According to HSE06, orthoenstatite-type magnesium metagermanate ((001) biaxial strain, ε = -2.25%) (remark: without LO-TO splitting) has a top optical phonon of 943 cm-1. Measurements on unstrained MgGeO3 (Pbca) find a highest zone-centre phonon of 903 cm⁻¹ (powder, micro-Raman spectroscopy).
At the PBEsol level, rubidium molybdenum fluoride (Rb2MoF6) in P-3m1 shows a computed band gap of 0.00 eV.
According to HSEsol, barium aluminum titanium oxide (BaAl2Ti2O8) in P-3 has a computed band gap of 6.48 eV.
According to PBEsol, BaCdAg2Te2F2 in P4mm has a computed band gap of 0.00 eV.
According to r2SCAN, disodium hexafluoroiridate in P-31m (15 GPa) (remark: doubtful: the run may have ended in a false, metastable or unconverged electronic or spin state) has a density of states within about 0.2 eV of the Fermi level of 0.624 states/eV per atom, a spin polarisation near the Fermi level of -99.73 % and a largest spin moment on one atom of 0.570 μB.
According to PBEsol, GaIn3N3As in P3m1 has a shear modulus (Hill average) of 28.19 GPa, a Young's modulus (Hill average) of 77.61 GPa, an elastic constant C11 of 150.4 GPa, an elastic constant C12 of 74.34 GPa, an elastic constant C13 of 77.35 GPa and an elastic constant C33 of 189.9 GPa.
According to HSE06, BaIn6Al2 in P4/mmm has an energy of formation of -0.11 eV/atom.
According to HSE06, cubic perovskite BaVO3 has a computed band gap of 0.00 eV.
According to r2SCAN, strontium lanthanum platinum phosphide (SrLaPt2P2) in P-3m1 has an energy of formation of -1.42 eV/atom.
According to PET-OMat-S (machine-learned potential), intermetallic PtSn4 in Ccce (-0.5% axial strain in the [100] direction) has a volume of 24.8 Å³/atom. In experiments on unstrained PtSn4 (Ccce), the volume is 23.39 Å³/atom (diffraction).
At the BLYP level, calcium cobalt copper nitride (Ca2CoCuN2) in Pmmm (remark: doubtful: it includes the strain energy of another functional's geometry) shows an energy of formation of -0.81 eV/atom.
According to SevenNet-0 (machine-learned potential), Ta4Ru3Co in I4/mmm (remark: without LO-TO splitting) has a top optical phonon of 132 cm-1.
According to PBEsol, intermetallic Ni3Co4Ga in P4/mmm has a density of states within about 0.2 eV of the Fermi level of 1.290 states/eV per atom, a spin polarisation near the Fermi level of -69.11 % and a largest spin moment on one atom of 1.533 μB.
At the HSE06 level, hafnium manganese phosphide (HfMn2P2) in I4/mmm (remark: without LO-TO splitting) shows a top optical phonon of 477 cm-1.
At the r2SCAN level, magnesium lead zinc sulfide (Mg2PbZnS4) in Pm shows a volume of 23.7 Å³/atom.
At the PBEsol+DMFT level, intermetallic MnNi6In in P4/mmm shows a largest lasting moment of a d shell in the paramagnet of 3.269 μB and a largest instantaneous moment of a d shell of 3.498 μB.
According to PBEsol, Ga4BN2P3 in R3m has a density of states within about 0.2 eV of the Fermi level of 0.083 states/eV per atom.
At the PET-OMat-S (machine-learned potential) level, intermetallic Ru3Cu4 in R3m shows a lowest optical phonon at the zone centre (negative if imaginary) of 49.37 cm⁻¹.
According to HLE16, beta-mercury(II) sulfide in F-43m (ε = +3.6% along [110], all other strain components zero) has an onset of strong absorption (10 per μm) of 1.929 eV, a reflectance at 589 nm of 23.32 %, a refractive index at 589 nm of 2.744, an extinction coefficient at 589 nm of 0.544, a refractive index at 193 nm of 1.618 and an extinction coefficient at 193 nm of 0.054. Experimentally, unstrained HgS (F-43m) has a refractive index of 3.37 (at 589 nm, cation coordination 4, mean if anisotropic).
According to PBEsol, platinum molybdenum silicide (PtMo2Si2) in C2/m has a density of states within about 0.2 eV of the Fermi level of 0.776 states/eV per atom.
At the PBEsol level, tetragonal lutetium lithium fluoride (initialized in the I41/a phase) shows a lattice constant a of 5.123 Å, a lattice constant c of 10.50 Å, a density of 6.218 g/cm³, a mean distance to the nearest neighbour of 1.941 Å and a shortest distance from Lu to another atom of 2.205 Å. Measurements on LiLuF4 (I41/a) find a = 5.132, c = 10.59 Å (scheelite type) and a density of 6.186 g/cm³ (scheelite, 300 K).
According to HSE06, IrGe in Pnma has an elastic Debye temperature of 274.8 K. Experiment gives IrGe (Pnma) a Debye temperature of 160 K (polycrystal, calorimetric, T^3 term of normal-state low-temperature heat capacity).
According to r2SCAN, beta-BBO (barium metaborate) (+1% axial strain in the [0001] direction) has a lattice constant a of 12.55 Å, a lattice constant c of 12.83 Å, a density of 3.806 g/cm³, a mean distance to the nearest neighbour of 1.531 Å, a shortest distance from O to its first shell of neighbours of 1.318 Å and a longest distance from O to its first shell of neighbours of 1.415 Å. Experimentally, unstrained BaB2O4 (β, R3c) has a = 12.532, c = 12.712 Å and a density of 3.84 g/cm³ (single crystal, at 273 or 293 K).
According to HSE06, intermetallic PtTi in P213 has a volume of 16.0 Å³/atom. In the lab, PtTi (Pm-3m) shows a volume of 16.26 Å³/atom (diffraction).
According to HSE06+D3(BJ), C3Br3N3 in C2/c (in the C3Cl3N3 lattice) (remark: doubtful) has a mean electron mass of 1.56 m_e.
According to rVV10, Ti2Re2S7Te in Pm has a volume of 19.7 Å³/atom.
At the HSE06@PBE level, Pb3ZnS2Se2 in P3m1 shows a computed smallest direct gap of 2.220 eV.
According to rVV10, C16H22Br6F2As2Sn in P-1 has an energy of formation of -0.30 eV/atom.
According to r2SCAN, strontium gallium arsenide (Sr3Ga2As4) in C2/c ((100) biaxial strain, ε = -0.8%) has a hole mass (harmonic mean over directions) of 0.266 m_e, an energy relative to the unstrained cell of 1.233 meV/atom and a mean in-plane stress, positive in tension of -0.852 GPa.
According to r2SCAN, intermetallic Ta2Nb2Ni5 in Immm (in the Ta2Nb2Ir5 lattice) has an elastic Debye temperature of 249.9 K.
At the PBEsol+DMFT level, vanadium chromium ruthenium nitride (V2CrRuN4) in P3m1 shows a largest lasting moment of a d shell in the paramagnet of 0.274 μB, a largest instantaneous moment of a d shell of 1.900 μB and a mass enhancement of the quasiparticles of 1.303.
At the HSE06 level, calcium bismuth titanium oxide (CaBi2TiO6) in R3 (8 GPa) shows a mean electron mass of 0.92 m_e.